First-principles data

Compound & Symmetry & System & Method & Result & observed \\
\hline
Cd$_{2}$GeZnO$_{4}$ & Amm2 & at p = 6 GPa & PBE+D3(BJ) & unit-cell edge length a 4.190 Å; lattice parameter b 6.942 Å; c-axis lattice parameter 6.691 Å; density 7.283 g/cm³; average distance from each atom to its closest neighbor 2.053 Å; ⟨d$_{NN}$⟩ (Ge site, 4-fold coordination) 1.977 Å & - \\
δ′-NbN & - & relaxed from P63/mmc & PBE & unit-cell edge length a 2.984 Å; c-axis lattice parameter 5.569 Å; density 8.269 g/cm³; average distance from each atom to its closest neighbor 2.215 Å; shortest distance between niobium and a neighbouring atom 2.215 Å & a = 2.965, c = 5.535 Å (δ', hexagonal); NbN (phase not stated): density = 8 g/cm³ \\
HfSSe & P3m1 & +1.5% (0001) biaxial strain & PBE+D3(BJ) & unit-cell edge length a 3.715 Å; c-axis lattice parameter 5.875 Å; density 6.846 g/cm³; average distance from each atom to its closest neighbor 2.595 Å; smallest first-neighbour distance of hafnium 2.551 Å; longest Hf bond length in the first coordination shell 2.683 Å & - \\
Zr2VRu3Si3 & Amm2 & +2.4% biaxial strain in the (001) plane & PBE & unit-cell edge length a 3.760 Å; lattice parameter b 11.47 Å; c-axis lattice parameter 6.552 Å; density 7.298 g/cm³; average distance from each atom to its closest neighbor 2.544 Å; smallest first-neighbour distance of ruthenium 2.442 Å & - \\
MgZnCl4 & C2/m & +0.8% biaxial strain in the (100) plane & PBE+D3(BJ) & unit-cell edge length a 11.86 Å; lattice parameter b 3.618 Å; c-axis lattice parameter 6.260 Å; density 2.907 g/cm³; average distance from each atom to its closest neighbor 2.487 Å; smallest first-neighbour distance of chlorine 2.483 Å & - \\
KCoF3 & P4/mmm & -0.8% uniaxial strain along [110] & PBEsol & unit-cell edge length a 3.993 Å; c-axis lattice parameter 8.130 Å; density 3.973 g/cm³; average distance from each atom to its closest neighbor 2.166 Å; smallest first-neighbour distance of fluorine 1.996 Å; longest F bond length in the first coordination shell 2.032 Å & unstrained KCoF3 (perovskite, Pm-3m): density = 3.82 g/cm³ \\
CrNb$_{2}$CN$_{2}$ & Immm & +3.6% (001) biaxial strain & PBEsol & unit-cell edge length a 3.174 Å; lattice parameter b 4.437 Å; c-axis lattice parameter 8.953 Å; density 7.318 g/cm³; average distance from each atom to its closest neighbor 2.134 Å; smallest first-neighbour distance of nitrogen 2.113 Å & - \\
ordered Sc$_{0.25}$Ga$_{0.25}$Al$_{0.5}$N & P4/mmm & - & r2SCAN & unit-cell edge length a 3.011 Å; c-axis lattice parameter 8.358 Å; density 4.924 g/cm³; average distance from each atom to its closest neighbor 2.039 Å & - \\
FeSb$_{2}$ & Pnnm & -1.5% (010) biaxial strain & PBEsol & unit-cell edge length a 5.689 Å; lattice parameter b 6.466 Å; c-axis lattice parameter 3.072 Å; density 8.799 g/cm³; average distance from each atom to its closest neighbor 2.519 Å; smallest first-neighbour distance of antimony 2.519 Å & FeSb2 (Pnnm): a = 5.833, b = 6.538, c = 3.197 Å (diffraction, on the paper's own axes); unstrained FeSb2 (seinajokite, marcasite type, Pnnm): density = 8.27 g/cm³ \\
InAl$_{2}$As$_{2}$Sb & Imm2 & under uniaxial strain of +0.8% in the [010] direction & PBEsol & unit-cell edge length a 4.200 Å; lattice parameter b 12.78 Å; c-axis lattice parameter 5.914 Å; density 4.607 g/cm³; average distance from each atom to its closest neighbor 2.528 Å; smallest first-neighbour distance of arsenic 2.468 Å & - \\
YScAl$_{2}$N$_{4}$ & Pmm2 & ordered Pmm2 structure with 62% unlike-atom pairs & PBEsol & unit-cell edge length a 3.273 Å; lattice parameter b 4.171 Å; c-axis lattice parameter 6.719 Å; density 4.414 g/cm³; average distance from each atom to its closest neighbor 2.019 Å & - \\
ordered MoS$_{1.5}$Se$_{0.5}$ & P3m1 & under uniaxial strain of +2.4% in the [11$\bar{2}$0] direction & PBE+D3(BJ) & unit-cell edge length a 3.185 Å; c-axis lattice parameter 12.19 Å; density 5.611 g/cm³; average distance from each atom to its closest neighbor 2.415 Å; smallest first-neighbour distance of sulfur 2.391 Å; longest S bond length in the first coordination shell 2.420 Å & - \\
chalcopyrite ZnGeAs$_{2}$ & I$\bar{4}$2d & - & PBEsol & unit-cell edge length a 5.661 Å; c-axis lattice parameter 11.20 Å; density 5.327 g/cm³; average distance from each atom to its closest neighbor 2.440 Å; smallest first-neighbour distance of arsenic 2.438 Å; longest As bond length in the first coordination shell 2.446 Å & a = 5.672, c = 11.153 Å (chalcopyrite, 298 K), density = 5.32 g/cm³ (chalcopyrite) \\
LaAlTa$_{2}$O$_{8}$ & C2 & - & r2SCAN & unit-cell edge length a 6.666 Å; lattice parameter b 11.56 Å; c-axis lattice parameter 4.950 Å; density 6.952 g/cm³; average distance from each atom to its closest neighbor 1.923 Å; lattice angle β of the conventional cell 124.8 deg & - \\
Ti$_{3}$C$_{2}$Ge & P6$_{3}$/mmc & -0.8% (0001) biaxial strain & PBEsol & unit-cell edge length a 3.043 Å; c-axis lattice parameter 17.80 Å; density 5.592 g/cm³; average distance from each atom to its closest neighbor 2.195 Å; smallest first-neighbour distance of germanium 2.726 Å; longest Ge bond length in the first coordination shell 3.043 Å & unstrained Ti3C2Ge (312 MAX phase, P63/mmc): density = 5.6 g/cm³; unstrained Ti3C2Ge (P63/mmc): a = 3.07, c = 17.76 Å \\
NiCuAl$_{2}$ & P2/m & +1% (001) biaxial strain & PBEsol & unit-cell edge length a 4.332 Å; lattice parameter b 2.737 Å; c-axis lattice parameter 4.671 Å; density 5.697 g/cm³; average distance from each atom to its closest neighbor 2.520 Å; smallest first-neighbour distance of copper 2.520 Å & - \\
YInAlN$_{3}$ & I4mm & at p = 7.5 GPa & PBEsol & unit-cell edge length a 3.250 Å; c-axis lattice parameter 13.16 Å; density 6.516 g/cm³; average distance from each atom to its closest neighbor 2.076 Å; smallest first-neighbour distance of indium 2.113 Å; longest In bond length in the first coordination shell 2.422 Å & - \\
sulvanite Cu3NbS4 & P-43m & - & PBEsol & unit-cell edge length a 5.413 Å; density 4.311 g/cm³; average distance from each atom to its closest neighbor 2.315 Å & a = 5.501 Å (powder XRD) \\
Ba$_{3}$Fe$_{2}$MoO$_{9}$ & P6$_{3}$/mmc & - & PBE+U & unit-cell edge length a 5.790 Å; c-axis lattice parameter 14.25 Å & - \\
ordered W$_{0.125}$Mo$_{0.875}$N & P$\bar{6}$m2 & - & PBE & unit-cell edge length a 2.859 Å; c-axis lattice parameter 22.83 Å; density 9.941 g/cm³; average distance from each atom to its closest neighbor 2.161 Å; smallest first-neighbour distance of tungsten 2.138 Å; longest W bond length in the first coordination shell 2.138 Å & - \\
Mg$_{4}$HfSiO$_{8}$ & C2/m & at p = 8 GPa & r2SCAN & unit-cell edge length a 10.15 Å; lattice parameter b 5.808 Å; c-axis lattice parameter 5.892 Å; density 5.048 g/cm³; average distance from each atom to its closest neighbor 1.874 Å; smallest first-neighbour distance of silicon 1.775 Å & - \\
Sc$_{5}$AlN$_{6}$ & P2/m & - & PBEsol & unit-cell edge length a 5.413 Å; lattice parameter b 3.120 Å; c-axis lattice parameter 7.638 Å; density 4.323 g/cm³; average distance from each atom to its closest neighbor 2.186 Å; lattice angle β of the conventional cell 90.31 deg & - \\
InGaPAs & Cm & -3% biaxial strain in the (001) plane & PBE & unit-cell edge length a 13.31 Å; lattice parameter b 4.003 Å; c-axis lattice parameter 7.309 Å; density 5.007 g/cm³; average distance from each atom to its closest neighbor 2.439 Å; smallest first-neighbour distance of indium 2.534 Å & - \\
ZrRu$_{3}$C & Pm$\bar{3}$m & at p = 2 GPa & PBEsol & unit-cell edge length a 4.037 Å; density 10.26 g/cm³; average distance from each atom to its closest neighbor 2.186 Å; smallest first-neighbour distance of ruthenium 2.019 Å; longest Ru bond length in the first coordination shell 2.019 Å; relative change in volume ΔV/V$_{0}$ -0.689 % & - \\